Q: What does DFT (r2SCAN) give for ordered Al₁.₅Ga₀.₅NAs (Amm2, orthorhombic)?
A: The volume is 16 Å³/atom.

Task: estimate the DFT (r2SCAN) result for Zr2CuZn6 (P6/mmm).
Answer: energy of formation -0.2 eV/atom

Q: What does DFT (r2SCAN) give for BaMgBiF (P4/nmm, tetragonal)?
A: The lattice constant a is 4.667 Å, the lattice constant c is 9.898 Å, the density is 6.003 g/cm³, the mean distance to the nearest neighbour is 2.818 Å, the shortest distance from F to its first shell of neighbours is 2.688 Å and the longest distance from F to its first shell of neighbours is 2.688 Å.
Experiment gives it a = 4.636, c = 9.86 Å (LaOAgS-type (1111) tetragonal, 293 K, powder XRD).

Q: What does hybrid DFT (HSE06) give for ordered Ba₀.₂₅Ca₀.₇₅ZnGe (C2/m, monoclinic) (-0.8% axial strain in the [001] direction)?
A: The volume is 23 Å³/atom.

Q: What does DFT (LDA) give for CrTiSi₃C₅ (P3m1, trigonal) ((0001)-plane biaxial strain: +0.5%)?
A: The net moment is 0.2 μB/atom.

Task: estimate the hybrid DFT (HSE06) result for CaLaZnSbO₆ (Cm, monoclinic).
Answer: calculated band gap 4.3 eV

Q: What does DFT (LDA) give for GaBrI₂ (C2/m, monoclinic) (under 3 GPa) (remark: without LO-TO splitting)?
A: The top optical phonon is 291 cm-1.

Q: What does DFT (LDA) give for Ba₂SiO₄ (I4/mmm, tetragonal)?
A: The calculated band gap is 2.9 eV.

Task: estimate the DFT-PBEsol result for Cd4SSe3 (I-42m).
Answer: calculated smallest direct gap 0.597 eV

Task: estimate the DFT (r2SCAN) result for Fr₂K₂OCl₂ (I4/mmm, tetragonal) (remark: without LO-TO splitting).
Answer: top optical phonon 266 cm-1

Q: What does DFT (r2SCAN) give for AlBN₂ (Pmn2₁, orthorhombic) ((100)-plane biaxial strain: +3%)?
A: The longest distance from N to its first shell of neighbours is 1.921 Å and the strain normal to the (100) plane is -1.266 %.

Task: estimate the hybrid DFT (HSE06) result for Ga₄PN₃ (Pm3̄m, cubic).
Answer: calculated band gap 0.0 eV

Q: What does hybrid DFT (HSE06) give for PdPbF₆ (R3̄, rhombohedral) ((0001)-plane biaxial strain: +2%) (remark: doubtful: it relaxed to a cell whose proportions differ from the given one's by over 8%)?
A: The calculated smallest direct gap is 3.589 eV, the energy relative to the unstrained cell is 0.298 meV/atom and the mean in-plane stress, positive in tension is 0.141 GPa.

Task: estimate the SOGGA11 result for SrBeSbH (P3m1) (+1.5% uniaxial strain along [0001]).
Answer: energy relative to the unstrained cell 0.852 meV/atom and uniaxial stress, positive in tension 0.966 GPa

Q: What does DFT (r2SCAN) give for TiAgCu₄ (F4̄3m, cubic)?
A: The energy of formation is 0.0 eV/atom.

Task: estimate the DFT-PBEsol result for ordered Si₁.₅Ge₀.₅C₃ (Cm, monoclinic) ((100)-plane biaxial strain: +1.5%).
Answer: volume 10 Å³/atom

Task: estimate the DFT-PBEsol result for ordered Zn₀.₅Cd₀.₅SiAs₂ (I4̄, tetragonal).
Answer: volume 23 Å³/atom

Task: estimate the r2SCAN+rVV10 result for SrGeCl (R3̄m, rhombohedral).
Answer: energy of formation -1.7 eV/atom

Q: What does hybrid DFT (HSE06) give for TiMoSi₂C₄ (P3m1, trigonal)?
A: The lowest optical phonon at the zone centre (negative if imaginary) is 107.8 cm⁻¹.

Q: What does hybrid DFT (HSE06) give for KRhSe₂ (R3m, rhombohedral) ((0001)-plane biaxial strain: -1.5%)?
A: The volume is 22 Å³/atom.

Task: estimate the hybrid DFT (HSE06) result for CaZnIn (C2/m).
Answer: energy of formation -0.4 eV/atom

Task: estimate the DFT-PBEsol result for YSc₂In₂N₅ (Cm, monoclinic) (+4.5% (001) biaxial strain, out-of-plane dimension fixed).
Answer: lowest optical phonon at the zone centre (negative if imaginary) 22.10 cm⁻¹

Q: What does PET-OMat-S (machine-learned potential) give for In3GaN2Sb2 (C2/m)?
A: The volume is 21 Å³/atom.

Task: estimate the DFT (r2SCAN) result for ordered Cd₀.₂₅Hg₀.₅Zn₀.₂₅Te₀.₂₅S₀.₇₅ (Amm2, orthorhombic).
Answer: hole mass (harmonic mean over directions) 0.144 m_e, highest zone-centre vibration of the computed cell 286.5 cm⁻¹ and energy of mixing from CdHg2ZnTe4 and CdHg2ZnS4 in the Amm2 structure 8.881 meV/atom

Q: What does N12 give for SrPbP (P4/nmm)?
A: The density of states within about 0.2 eV of the Fermi level is 0.259 states/eV per atom.

Q: What does PET-MAD-S 1.6 (machine-learned potential) give for LiTl2GaF6 (P-3m1)?
A: The shear modulus (Hill average) is 8.71 GPa, the Young's modulus (Hill average) is 23.89 GPa, the elastic constant C11 is 49.90 GPa, the elastic constant C12 is 26.23 GPa, the elastic constant C13 is 11.60 GPa and the elastic constant C33 is 81.49 GPa.

Task: estimate the DFT (r2SCAN) result for Au4In7Pd (P-43m).
Answer: density of states within about 0.4 eV of the Fermi level 0.394 states/eV per atom and highest zone-centre vibration of the computed cell 157.3 cm⁻¹

Task: estimate the PET-OMAD-S+D3(BJ) (machine-learned potential) result for epsilon-InSe (P6̄m2, hexagonal).
Answer: volume 27 Å³/atom

Task: estimate the hybrid DFT (HSE06) result for CoIr₃Ge₄ (Pm, monoclinic) (remark: doubtful: it relaxed to a cell whose proportions differ from the given one's by over 8%).
Answer: calculated band gap 0.0 eV

Q: What does DFT-PBEsol give for In4PAs2Sb (Pmm2)?
A: The shear modulus (Hill average) is 25.73 GPa, the Young's modulus (Hill average) is 66.61 GPa, the Poisson's ratio (Hill average) is 0.294, the Vickers hardness (empirical estimate) is 3.885 GPa, the longitudinal speed of sound in a polycrystal is 4.021 km/s and the transverse speed of sound in a polycrystal is 2.170 km/s.

Q: What does hybrid DFT (HSE06) give for FeGe₂ (P4₂/mnm, tetragonal)?
A: The calculated smallest direct gap is 1.353 eV and the hole mass (harmonic mean over directions) is 0.203 m_e.

Task: estimate the HISS result for YScB₄ (Immm, orthorhombic).
Answer: calculated band gap 0.0 eV